With isotropic Eliashberg theory in r2SCAN, we obtain for ScNb3N3 in Pm-3m (spin-orbit: if heavy) a superconducting transition temperature from isotropic Eliashberg theory of 1.7 K.

With isotropic Eliashberg theory in r2SCAN, we obtain for La3Rh9SiB5 in P-6m2 (spin-orbit: if heavy) a superconducting transition temperature from isotropic Eliashberg theory of 1.0 K.

Calculations on scandium monoboride in R-3m (spin-orbit: if heavy) with isotropic Eliashberg theory in r2SCAN yield a superconducting transition temperature from isotropic Eliashberg theory of 0.0 K.

Calculations on Ti4MoN2 in I4/mmm (spin-orbit: if heavy) with isotropic Eliashberg theory in r2SCAN yield a superconducting transition temperature from isotropic Eliashberg theory of 6.5 K.

With isotropic Eliashberg theory in r2SCAN, we obtain for niobium digermanide in Pnma a superconducting transition temperature from isotropic Eliashberg theory of 3.5 K. Experiment gives NbGe2 (P6222) a superconducting temperature of 2 K (roughly, by heat capacity, on a single crystal).

With isotropic Eliashberg theory in r2SCAN, we obtain for CuSiP2 in I-42d (spin-orbit: if heavy) a superconducting transition temperature from isotropic Eliashberg theory of 3.5 K.

Calculations on Nd2NiRh3Ge4 in P-4m2 with isotropic Eliashberg theory in r2SCAN yield a superconducting transition temperature from isotropic Eliashberg theory of 4.5 K.

Calculations on Nb9Bi in P4/mmm (spin-orbit: if heavy) with Eliashberg theory (on r2SCAN's linear response, with PBEsol's spin-orbit correction) yield a superconducting transition temperature from isotropic Eliashberg theory of 8.2 K, a Tc (anisotropic Eliashberg, r2SCAN, any SOC correction included) of 8.4 K, an electron-phonon coupling parameter λel-ph of 0.94, a logarithmic moment ω_log of the Eliashberg spectral function at the r2SCAN level, after any spin-orbit correction of 13.2 meV, a Sommerfeld constant from r2SCAN with any spin-orbit coupling correction included of 42.81 mJ/(mol K²) and a clean-limit London penetration depth (r2SCAN, with any spin-orbit correction) of 60 nm.

Calculations on ScIn2S4 in Imma (spin-orbit: if heavy) with isotropic Eliashberg theory in r2SCAN yield a superconducting transition temperature from isotropic Eliashberg theory of 10.1 K.

Calculations on Li3Pd2H7 in I4/mmm (spin-orbit: if heavy) with isotropic Eliashberg theory in r2SCAN yield a superconducting transition temperature from isotropic Eliashberg theory of 1.2 K.

With Eliashberg theory (on r2SCAN's linear response, with PBEsol's spin-orbit correction), we obtain for CaPt2Be2 in I4/mmm (spin-orbit: if heavy) a superconducting transition temperature from isotropic Eliashberg theory of 0.0 K, a Tc (anisotropic Eliashberg, r2SCAN, any SOC correction included) of 0.0 K, an electron-phonon coupling parameter λel-ph of 0.14, a logarithmic moment ω_log of the Eliashberg spectral function at the r2SCAN level, after any spin-orbit correction of 17.8 meV, a Sommerfeld constant from r2SCAN with any spin-orbit coupling correction included of 2.24 mJ/(mol K²) and a λ⟨ω²⟩ (r2SCAN, with any SOC correction) of 138 meV².

Calculations on α-thorium disilicide (spin-orbit: if heavy) with Eliashberg theory (on r2SCAN's linear response, with PBEsol's spin-orbit correction) yield a superconducting transition temperature from isotropic Eliashberg theory of 4.4 K, a Tc (anisotropic Eliashberg, r2SCAN, any SOC correction included) of 4.5 K, an electron-phonon coupling parameter λel-ph of 0.68, a logarithmic moment ω_log of the Eliashberg spectral function at the r2SCAN level, after any spin-orbit correction of 17.6 meV, a Sommerfeld constant from r2SCAN with any spin-orbit coupling correction included of 7.44 mJ/(mol K²) and a clean-limit London penetration depth (r2SCAN, with any spin-orbit correction) of 44 nm. As measured, ThSi2 (I41/amd) has a superconducting temperature of 3.16 K (α).

With isotropic Eliashberg theory in r2SCAN, we obtain for Hf3Ti2TaN6 in Cm a superconducting transition temperature from isotropic Eliashberg theory of 12.1 K.

With isotropic Eliashberg theory in r2SCAN, we obtain for ScZrH6 in Pm-3 (spin-orbit: if heavy) a superconducting transition temperature from isotropic Eliashberg theory of 10.6 K.

Calculations on V2Mo in P-3m1 (spin-orbit: if heavy) with isotropic Eliashberg theory in r2SCAN yield a superconducting transition temperature from isotropic Eliashberg theory of 3.1 K.

Calculations on Li5RhN4 in P4/m with isotropic Eliashberg theory in PBEsol yield a superconducting transition temperature from isotropic Eliashberg theory of 3.3 K.

With isotropic Eliashberg theory in PBEsol, we obtain for La2YMg2 in R-3m a superconducting transition temperature from isotropic Eliashberg theory of 0.5 K.

With Eliashberg theory (on r2SCAN's linear response, with PBEsol's spin-orbit correction), we obtain for LuHfN2 in I41/amd (spin-orbit: if heavy) a superconducting transition temperature from isotropic Eliashberg theory of 3.2 K, a Tc (anisotropic Eliashberg, r2SCAN, any SOC correction included) of 3.4 K, an electron-phonon coupling parameter λel-ph of 0.55, a logarithmic moment ω_log of the Eliashberg spectral function at the r2SCAN level, after any spin-orbit correction of 29.2 meV, a Sommerfeld constant from r2SCAN with any spin-orbit coupling correction included of 3.18 mJ/(mol K²) and a clean-limit London penetration depth (r2SCAN, with any spin-orbit correction) of 37 nm.

With isotropic Eliashberg theory in r2SCAN, we obtain for Ti3S4 in P63/m (spin-orbit: if heavy) a superconducting transition temperature from isotropic Eliashberg theory of 0.0 K.

Calculations on BaC in C2/m with isotropic Eliashberg theory in r2SCAN yield a superconducting transition temperature from isotropic Eliashberg theory of 0.0 K.

Calculations on Mg3B4O in P-3m1 (spin-orbit: if heavy) with isotropic Eliashberg theory in r2SCAN yield a superconducting transition temperature from isotropic Eliashberg theory of 13.7 K.

Calculations on Cu4Ga3Ge in R3 with isotropic Eliashberg theory in r2SCAN yield a superconducting transition temperature from isotropic Eliashberg theory of 2.8 K.

With Eliashberg theory (on r2SCAN's linear response, with PBEsol's spin-orbit correction), we obtain for HfNbCu in P4/nmm (spin-orbit: if heavy) a superconducting transition temperature from isotropic Eliashberg theory of 3.9 K, a Tc (anisotropic Eliashberg, r2SCAN, any SOC correction included) of 4.5 K, an electron-phonon coupling parameter λel-ph of 0.68, a logarithmic moment ω_log of the Eliashberg spectral function at the r2SCAN level, after any spin-orbit correction of 15.0 meV, a Sommerfeld constant from r2SCAN with any spin-orbit coupling correction included of 9.20 mJ/(mol K²) and a clean-limit London penetration depth (r2SCAN, with any spin-orbit correction) of 50 nm.

With isotropic Eliashberg theory in PBEsol, we obtain for ZrNbCN in P4/nmm a superconducting transition temperature from isotropic Eliashberg theory of 16.3 K.

Calculations on Tm4S3 in Pm-3m with isotropic Eliashberg theory in r2SCAN yield a superconducting transition temperature from isotropic Eliashberg theory of 1.2 K.

Calculations on YCI in C2/m (spin-orbit: if heavy) with Eliashberg theory (on r2SCAN's linear response, with PBEsol's spin-orbit correction) yield a superconducting transition temperature from isotropic Eliashberg theory of 10.8 K, a Tc (anisotropic Eliashberg, r2SCAN, any SOC correction included) of 11.4 K, an electron-phonon coupling parameter λel-ph of 0.97, a logarithmic moment ω_log of the Eliashberg spectral function at the r2SCAN level, after any spin-orbit correction of 18.1 meV, a Sommerfeld constant from r2SCAN with any spin-orbit coupling correction included of 4.96 mJ/(mol K²) and a clean-limit London penetration depth (r2SCAN, with any spin-orbit correction) of 104 nm. In experiments on YCI (C2/m), the superconducting temperature is 10 K.

Calculations on TlBi in P21/m (spin-orbit: if heavy) with Eliashberg theory (on r2SCAN's linear response, with PBEsol's spin-orbit correction) yield a superconducting transition temperature from isotropic Eliashberg theory of 5.3 K, a Tc (anisotropic Eliashberg, r2SCAN, any SOC correction included) of 5.5 K, an electron-phonon coupling parameter λel-ph of 1.93, a logarithmic moment ω_log of the Eliashberg spectral function at the r2SCAN level, after any spin-orbit correction of 3.1 meV, a Sommerfeld constant from r2SCAN with any spin-orbit coupling correction included of 5.75 mJ/(mol K²) and a clean-limit London penetration depth (r2SCAN, with any spin-orbit correction) of 90 nm.

With isotropic Eliashberg theory in PBEsol, we obtain for Zr3TiN4 in I4/mmm a superconducting transition temperature from isotropic Eliashberg theory of 12.2 K.

With isotropic Eliashberg theory in r2SCAN, we obtain for TbCu2Al in Fm-3m a superconducting transition temperature from isotropic Eliashberg theory of 0.8 K.

With isotropic Eliashberg theory in PBEsol, we obtain for ordered In0.5Ga0.5Pb in P2/c a superconducting transition temperature from isotropic Eliashberg theory of 5.0 K.

Calculations on Nb4C3S2 in P-3m1 (spin-orbit: if heavy) with isotropic Eliashberg theory in r2SCAN yield a superconducting transition temperature from isotropic Eliashberg theory of 0.0 K.

Calculations on ScTe3 in Cmcm (spin-orbit: if heavy) with Eliashberg theory (on r2SCAN's linear response, with PBEsol's spin-orbit correction) yield a superconducting transition temperature from isotropic Eliashberg theory of 0.8 K, a Tc (anisotropic Eliashberg, r2SCAN, any SOC correction included) of 0.9 K, an electron-phonon coupling parameter λel-ph of 0.50, a logarithmic moment ω_log of the Eliashberg spectral function at the r2SCAN level, after any spin-orbit correction of 11.0 meV, a Sommerfeld constant from r2SCAN with any spin-orbit coupling correction included of 2.66 mJ/(mol K²) and a clean-limit London penetration depth (r2SCAN, with any spin-orbit correction) of 41 nm.